We ran HSE06+D3 on PNO2F6 (space group C2/m) (at 1 GPa) and found that its calculated bandgap is 5.84 eV. When AlBN2 (space group P-4m2) (at 10 GPa) is calculated with DD-RSH-CAM, the calculated bandgap is 5.29 eV. Measurements on Cu2CdGeS4 (Pmn21) find a volume of 19.85 Å³/atom (diffraction). We ran SOGGA on kesterite Cu2CdGeS4 and found that its volume per atom is 19.2 Å^3/atom. When GeO (space group Imm2) (at 4 GPa) is calculated with LDA, the volume per atom is 15.1 Å^3/atom.